marcasite-type ruthenium diarsenide, +2.4% equibiaxial strain in (001) / MACE-MPA-0 (machine-learned potential) (remark: without LO-TO splitting) / highest zone-center phonon: 231 cm-1
CdGa2S4 (Fd-3m) / optB88-vdW (remark: without LO-TO splitting) / highest zone-center phonon: 380 cm-1 [expt.: CdGa2S4 (I-4): highest zone-centre phonon 367 cm⁻¹ (infrared reflectivity)]
cubic cesium lead bromide (Pm$\bar{3}$m), +3% [110] uniaxial strain / GGA-PBEsol (remark: without LO-TO splitting) / highest zone-center phonon: 102 cm-1
Ca$_2$BrI$_3$ (P3m1) / SevenNet-l3i5+D3(BJ) (machine-learned potential) (remark: without LO-TO splitting) / highest zone-center phonon: 201 cm-1
SrSnO3 (Imma), -1.5% biaxial strain in the (001) plane / PET-OMat-S (machine-learned potential) (remark: without LO-TO splitting) / highest zone-center phonon: 719 cm-1
InSn (Cmme), at 1.5 GPa / GGA-PBE (remark: without LO-TO splitting) / highest zone-center phonon: 93 cm-1
fluorite-type magnesium fluoride / PET-MAD-S 1.6 (machine-learned potential) (remark: without LO-TO splitting) / highest zone-center phonon: 414 cm-1 [expt.: MgF2 (P42/mnm): highest zone-centre phonon 515 cm⁻¹ (polarized Raman scattering at room temperature)]
Al4SbAs3 (P-43m) / GGA-PBEsol (remark: without LO-TO splitting) / highest zone-center phonon: 382 cm-1
BeZnSe$_2$ (P3m1) / GGA-PBE (remark: without LO-TO splitting) / highest zone-center phonon: 492 cm-1
KRbAu$_2$ (Fm$\bar{3}$m), -2.4% equibiaxial strain in (001) / MACE-MPA-0 (machine-learned potential) (remark: without LO-TO splitting) / highest zone-center phonon: 102 cm-1
TaNbP$_2$ (Imm2), -1% [100] uniaxial strain / GGA-PBE (remark: doubtful: the k-mesh, or the interpolation on it, may be too coarse; without LO-TO splitting) / highest zone-center phonon: 393 cm-1
vanadium dioxide (P4$_2$/mnm), in the SnO$_2$ lattice / GGA-PBE (remark: without LO-TO splitting) / highest zone-center phonon: 425 cm-1 [expt.: unstrained VO2 (low-temperature phase, P21/c): highest zone-centre phonon 710 cm⁻¹ (infrared-active, E perpendicular to a_m, infrared spectroscopy)]
LaYAl$_2$O$_6$ (Imm2) / MACE-MPA-0 (machine-learned potential) (remark: without LO-TO splitting) / highest zone-center phonon: 725 cm-1
NiCu$_2$Al (F$\bar{4}$3m), at 3 GPa / EAM (force field) (remark: without LO-TO splitting) / highest zone-center phonon: 293 cm-1
Sr$_2$ScTaO$_6$ (P4/mmm) / SevenNet-0 (machine-learned potential) (remark: without LO-TO splitting) / highest zone-center phonon: 772 cm-1
rocksalt scandium monoselenide / GGA-PBE (remark: without LO-TO splitting) / highest zone-center phonon: 228 cm-1
Pb2ZnTe3 (P-3m1) / SevenNet-0 (machine-learned potential) (remark: without LO-TO splitting) / highest zone-center phonon: 121 cm-1
GdScTe2 (R-3m) / SevenNet-0 (machine-learned potential) (remark: without LO-TO splitting) / highest zone-center phonon: 200 cm-1
CoRu (P6$_3$/mmc) / MACE-MPA-0 (machine-learned potential) (remark: without LO-TO splitting) / highest zone-center phonon: 214 cm-1
BaCaZr$_2$O$_6$ (Pmm2) / GGA-PBE (remark: without LO-TO splitting) / highest zone-center phonon: 720 cm-1
Nb$_2$AsP (Imm2) / PET-OMAD-S (machine-learned potential) (remark: without LO-TO splitting) / highest zone-center phonon: 361 cm-1
HgZn$_3$Se$_2$Te$_2$ (Pmm2) / Stillinger-Weber (force field) (remark: without LO-TO splitting) / highest zone-center phonon: 308 cm-1
MgCo$_3$Ni$_3$Sn$_6$ (Cmm2) / PET-OMat-S (machine-learned potential) (remark: without LO-TO splitting) / highest zone-center phonon: 258 cm-1
gamma-germanium nitride (Fd$\bar{3}$m) / GGA-PBEsol (remark: without LO-TO splitting) / highest zone-center phonon: 826 cm-1 [expt.: highest zone-centre phonon 854 cm⁻¹ (polycrystal, Raman)]
HgZnSe$_2$ (P3m1), -1% [0001] uniaxial strain / SevenNet-l3i5 (machine-learned potential) (remark: without LO-TO splitting) / highest zone-center phonon: 190 cm-1
MgSnN2 (P3m1), at 5 GPa / GGA-PBEsol (remark: without LO-TO splitting) / highest zone-center phonon: 678 cm-1
LaAlNb2O8 (C2) / SevenNet-l3i5 (machine-learned potential) (remark: without LO-TO splitting) / highest zone-center phonon: 749 cm-1
Ca$_3$Ti$_2$SnO$_9$ (P4/mmm) / MACE-MPA-0 (machine-learned potential) (remark: without LO-TO splitting) / highest zone-center phonon: 821 cm-1
wurtzite ZnSe (P63mc) / Stillinger-Weber (force field) (remark: without LO-TO splitting) / highest zone-center phonon: 338 cm-1 [expt.: ZnSe (zinc blende, F-43m): highest zone-centre phonon 205 cm⁻¹ (powder, 300 K, Raman scattering)]
L12 VIr$_3$ / MACE-MPA-0 (machine-learned potential) (remark: without LO-TO splitting) / highest zone-center phonon: 184 cm-1
Ga$_5$P$_3$As$_2$ (Cm) / GFN1-xTB (tight binding) (remark: without LO-TO splitting) / highest zone-center phonon: 326 cm-1
iron palladium (R$\bar{3}$m) / GGA-PBE (remark: without LO-TO splitting) / highest zone-center phonon: 230 cm-1